Formula  Space group  Theory  Result  experiment
Cd$_{2}$HgSe$_{3}$  #9  QSGW with the vertex  quasiparticle band gap from QSGW including vertex corrections 1.27 eV; minimum direct band gap from QSGW with vertex corrections 1.27 eV  -
Zn$_{2}$SrAs$_{2}$  #164  QSGW with the vertex  quasiparticle band gap from QSGW including vertex corrections 1.51 eV; minimum direct band gap from QSGW with vertex corrections 1.51 eV  -
CuP2  P21/c  QSGW with the vertex  quasiparticle band gap from QSGW including vertex corrections 1.43 eV; minimum direct band gap from QSGW with vertex corrections 1.46 eV  band gap 1.51 eV (optical absorption edge at room temperature)
BaS2  C2/c  QSGW with the vertex  quasiparticle band gap from QSGW including vertex corrections 3.75 eV; minimum direct band gap from QSGW with vertex corrections 3.76 eV  BaS2 (C2/c): band gap 2.72 eV (nanostructure, diffuse reflectance)
Ca$_{2}$PO$_{3}$N  #62  QSGW with the vertex  quasiparticle band gap from QSGW including vertex corrections 7.49 eV; minimum direct band gap from QSGW with vertex corrections 7.49 eV  -
ilmenite-type zinc metastannate  #148  QSGW with the vertex  quasiparticle band gap from QSGW including vertex corrections 4.61 eV; minimum direct band gap from QSGW with vertex corrections 4.70 eV  optical gap 3.7 eV (at an unstated temperature, by optical absorption)
Cd$_{2}$Ge$_{2}$As$_{3}$P  #5  QSGW with the vertex  quasiparticle band gap from QSGW including vertex corrections 0.80 eV; minimum direct band gap from QSGW with vertex corrections 0.80 eV  -
PbSnTeSe  R3m  QSGW with the vertex  quasiparticle band gap from QSGW including vertex corrections 0.45 eV; minimum direct band gap from QSGW with vertex corrections 0.49 eV  -
spinel Sc$_{2}$ZnO$_{4}$  -  QSGW with the vertex  quasiparticle band gap from QSGW including vertex corrections 6.66 eV; minimum direct band gap from QSGW with vertex corrections 6.66 eV  -
In$_{2}$AsP  #115  QSGW with the vertex  quasiparticle band gap from QSGW including vertex corrections 1.02 eV; minimum direct band gap from QSGW with vertex corrections 1.02 eV  -
AlIn$_{7}$As$_{8}$  #216  QSGW with the vertex  quasiparticle band gap from QSGW including vertex corrections 0.81 eV  -
GaZnPS  #160  QSGW with the vertex  quasiparticle band gap from QSGW including vertex corrections 3.15 eV; minimum direct band gap from QSGW with vertex corrections 3.15 eV  -
AlCdSbS  #160  QSGW with the vertex  quasiparticle band gap from QSGW including vertex corrections 1.38 eV; minimum direct band gap from QSGW with vertex corrections 1.38 eV  -
tetragonal barium tungstate  -  QSGW with the vertex  quasiparticle band gap from QSGW including vertex corrections 8.07 eV; minimum direct band gap from QSGW with vertex corrections 8.14 eV  -
Ca$_{6}$Si$_{2}$O  #14  QSGW with the vertex  quasiparticle band gap from QSGW including vertex corrections 0.99 eV; minimum direct band gap from QSGW with vertex corrections 1.32 eV  -
Ba$_{2}$GeSe$_{4}$  #11  QSGW with the vertex  quasiparticle band gap from QSGW including vertex corrections 3.15 eV; minimum direct band gap from QSGW with vertex corrections 3.15 eV  -
Mg$_{2}$Si$_{2}$As$_{3}$P  #5  QSGW with the vertex  quasiparticle band gap from QSGW including vertex corrections 2.17 eV; minimum direct band gap from QSGW with vertex corrections 2.17 eV  -
calcia  -  QSGW with the vertex  quasiparticle band gap from QSGW including vertex corrections 7.32 eV; minimum direct band gap from QSGW with vertex corrections 7.75 eV  band gap 6.9 eV (direct, from optical data), smallest direct gap 6.88 eV (NaCl structure, 2 K, at X)
Ag2Al2Se3S  C2  QSGW with the vertex  quasiparticle band gap from QSGW including vertex corrections 3.07 eV; minimum direct band gap from QSGW with vertex corrections 3.07 eV  -
2H-silicon carbide  -  QSGW with the vertex  quasiparticle band gap from QSGW including vertex corrections 3.71 eV; minimum direct band gap from QSGW with vertex corrections 5.52 eV  band gap 3.33 eV (2H, indirect, exciton gap); SiC (cubic, F-43m): smallest direct gap 6.0 eV (300 K)
CsAsSe3  P21  QSGW with the vertex  quasiparticle band gap from QSGW including vertex corrections 2.70 eV; minimum direct band gap from QSGW with vertex corrections 2.70 eV  -
BiSn$_{2}$Cd$_{2}$P$_{3}$  #5  QSGW with the vertex  quasiparticle band gap from QSGW including vertex corrections 0.53 eV; minimum direct band gap from QSGW with vertex corrections 0.53 eV  -
titanium(IV) sulfide  #166  QSGW with the vertex  quasiparticle band gap from QSGW including vertex corrections 0.55 eV; minimum direct band gap from QSGW with vertex corrections 0.92 eV  TiS2 (1T, P-3m1): band gap 0.17 eV
lanthanum borogermanate  #144  QSGW with the vertex  quasiparticle band gap from QSGW including vertex corrections 8.34 eV; minimum direct band gap from QSGW with vertex corrections 8.38 eV  -
InMg$_{2}$SbN$_{4}$  #31  QSGW with the vertex  quasiparticle band gap from QSGW including vertex corrections 2.88 eV; minimum direct band gap from QSGW with vertex corrections 2.88 eV  -
Al2GeSe  I-42d  QSGW with the vertex  quasiparticle band gap from QSGW including vertex corrections 2.14 eV; minimum direct band gap from QSGW with vertex corrections 2.36 eV  -
chalcopyrite magnesium silicon arsenide  #122  QSGW with the vertex  quasiparticle band gap from QSGW including vertex corrections 2.24 eV; minimum direct band gap from QSGW with vertex corrections 2.24 eV  band gap 1.83 eV
AlSb  F-43m  QSGW with the vertex  quasiparticle band gap from QSGW including vertex corrections 2.05 eV; minimum direct band gap from QSGW with vertex corrections 2.43 eV  band gap 1.6 eV, smallest direct gap 2.39 eV (zincblende, 0 K)
K2MgGeTe4  I-42m  QSGW with the vertex  quasiparticle band gap from QSGW including vertex corrections 1.81 eV; minimum direct band gap from QSGW with vertex corrections 1.94 eV  -
Zn5In2Te8  I-4m2  QSGW with the vertex  quasiparticle band gap from QSGW including vertex corrections 1.85 eV; minimum direct band gap from QSGW with vertex corrections 1.85 eV  -
MgLiAs  #216  QSGW with the vertex  quasiparticle band gap from QSGW including vertex corrections 2.58 eV; minimum direct band gap from QSGW with vertex corrections 3.01 eV  -
MgF2  Pbcn  QSGW with the vertex  quasiparticle band gap from QSGW including vertex corrections 14.12 eV; minimum direct band gap from QSGW with vertex corrections 14.12 eV  MgF2 (P42/mnm): band gap 12.2 eV, band gap 12.0 eV